First-principles data

HgCuLi2Sb2 (space group P3m1) (3/3 superlattice) was studied in GGA-PBEsol, where its volume per atom equals 20.4 Å³ per atom.
orthorhombic palladium monogermanide was studied in GGA-PBEsol, where its near-Fermi-level density of states (DOS, window half-width ≈ 0.4 eV) equals 0.280 states/eV per atom.
Pb4S2SeTe (space group Pm) was studied in PET-OMAD-S (machine-learned potential), where its volume per atom equals 29.1 Å³ per atom.
Within GGA-PBE, a freestanding sheet of niobium disulphide (bilayer, 180° twist, S on top of S) is found to have a near-Fermi-level density of states (DOS, window half-width ≈ 0.2 eV) of 0.563 states/eV per atom.
A freestanding sheet of molybdenum diselenide (parallel bilayer, Se-on-Mo stacking) was studied in GGA-PBEsol (remark: doubtful), where its electron affinity equals 4.02 eV.
PbHg2GeO6 (space group R-3) (1/1 superlattice) was studied in MACE-MPA-0 (machine-learned potential), where its bulk modulus equals 142 GPa.
Within rev-vdW-DF2, a freestanding sheet of gallium antimonide is found to have a heat of formation of 0.22 eV/atom.
AlTaTi2C2 (space group P63/mmc) was studied in GGA-PBE (remark: doubtful: it includes the strain energy of another functional's geometry), where its heat of formation equals -0.79 eV/atom.
Within PET-OMat-S (machine-learned potential), PdPtAu2 (space group P-6m2) (3 + 3 superlattice) is found to have a heat of formation of -0.01 eV/atom.
WMoCo3Ni3 (space group P-6m2) (1 + 1 superlattice) was studied in MACE-MPA-0 (machine-learned potential), where its Voigt–Reuss–Hill shear modulus equals 112.5 GPa, its Young's modulus (Voigt–Reuss–Hill average) equals 292.5 GPa, its second-order elastic constant C11 equals 398.2 GPa, its second-order elastic constant C12 equals 159.6 GPa, its second-order elastic constant C13 equals 158.2 GPa and its second-order elastic constant C33 equals 452.7 GPa.
ordered BeBr1.5Cl0.5 (space group Cm) was studied in rev-vdW-DF2, where its calculated energy gap equals 5.30 eV.
Within GLLB-SC, AlGaIn2As2P2 (space group Pmm2) (1/1 superlattice) is found to have a conduction-band effective mass of 0.11 m_e.
ZrHfS2Se2 (space group P3m1) (1/1 superlattice) was studied in HSE06@PBE, where its calculated energy gap equals 1.30 eV.
CuZnMg2O4 (space group P-6m2) (2/2 superlattice) was studied in GGA-PBEsol, where its heat of formation equals -1.87 eV/atom.
Within GFN1-xTB (tight binding), tungsten sulfoselenide (space group P-6m2) (2/2 superlattice) is found to have a Voigt–Reuss–Hill shear modulus of 39.55 GPa, a Young's modulus (Voigt–Reuss–Hill average) of 97.12 GPa and a Poisson's ratio from the Hill-averaged bulk and shear moduli of 0.228.
Within RPBE, Sn2Cs2IBrCl4 (space group P4/mmm) (1/1 superlattice) (remark: doubtful: it includes the strain energy of another functional's geometry) is found to have a heat of formation of -1.57 eV/atom.
Within GGA-PBE, rhombohedral trinickel diselenide (space group R32) (remark: doubtful: it includes the strain energy of another functional's geometry) is found to have a heat of formation of -0.21 eV/atom. Measurements on it find a formation enthalpy of -179.5 kJ/mol (298.15 K, direct reaction calorimetry).
A freestanding sheet of Ge2P2Te was studied in PBE+D3 (remark: doubtful: it includes the strain energy of another functional's geometry), where its heat of formation equals 0.15 eV/atom.
Al2GaTiSb4 (space group P-4m2) was studied in r²SCAN (remark: doubtful: it includes the strain energy of another functional's geometry), where its heat of formation equals -0.15 eV/atom.
A sheet of InTe was studied in r²SCAN+D4, where its calculated energy gap equals 1.94 eV.
Within r²SCAN+rVV10, a sheet of WSeTe (two layers, parallel, Te over a hollow) (remark: doubtful) is found to have an electron affinity of 4.52 eV.
Within SevenNet-l3i5 (machine-learned potential), HfNbVTiSi8 (space group Cm) (1 + 1 superlattice) is found to have a Voigt–Reuss–Hill shear modulus of 62.21 GPa, a Young's modulus (Voigt–Reuss–Hill average) of 165.2 GPa and an ω_max(Γ) of the simulation cell of 446.9 1/cm.
Within GGA-PBEsol, LaZn2 (space group P6/mmm) is found to have a heat of formation of -0.32 eV/atom. When LaZn2 (Imma) is measured, the formation enthalpy is -101.1 kJ/mol, or -0.3493 eV/atom (powder, 298 K, solution calorimetry in liquid tin).
GaAgSeS (space group I212121) (1/1 superlattice) was studied in LDA, where its calculated energy gap equals 0.46 eV. In experiments on GaAgSeS (alloy, I-42d), the band gap is 2.33 eV (nanostructure, UV-vis absorption edge extrapolation).
ordered Ta0.5Nb0.5N (space group P321) was studied in GGA-PBEsol, where its cell length a equals 5.181 angstrom, its lattice parameter c equals 5.786 angstrom, its mass density equals 11.18 g/cm^3, its mean NN distance equals 2.073 angstrom and its mean interatomic distance between nitrogen and its 5 nearest neighbouring atoms equals 2.130 angstrom.
GaAlCO (space group P3m1) was studied in MACE-MPA-0 (machine-learned potential), where its heat of formation equals -0.80 eV/atom.
TiTa2CN2 (space group Pm) was studied in optB88-vdW, where its near-Fermi-level density of states (DOS, window half-width ≈ 0.4 eV) equals 0.422 states/eV per atom.
1T-hafnium disulphide was studied in PBE+D3(BJ), where its mass density equals 6.243 g/cm^3, its mean NN distance equals 2.536 angstrom, its cell length a equals 3.598 angstrom, its lattice parameter c equals 5.755 angstrom and its mean interatomic distance between hafnium and its 6 nearest neighbouring atoms equals 2.536 angstrom. As measured, it has a density of 6.03 g/cm³ and a = 3.64, c = 5.84 Å (hexagonal).
Within PET-OMAD-S (machine-learned potential), Zn2Cd2S2TeSe (space group Fmm2) (1 + 1 superlattice) is found to have a volume per atom of 24.7 Å³ per atom.
Within SevenNet-l3i5 (machine-learned potential), ordered Hf0.5Zr0.5O2 (space group Pc) is found to have a volume per atom of 12.0 Å³ per atom.
Within r²SCAN+rVV10, a sheet of MoTe2 (two layers, turned 180°, Te over Te) is found to have an electron affinity of 3.91 eV.
BAlSb2 (space group P3m1) was studied in GGA-PBEsol, where its cell length a equals 3.969 angstrom, its lattice parameter c equals 6.798 angstrom, its mass density equals 5.037 g/cm^3, its mean NN distance equals 2.382 angstrom and its mean interatomic distance between antimony and its 4 nearest neighbouring atoms equals 2.478 angstrom.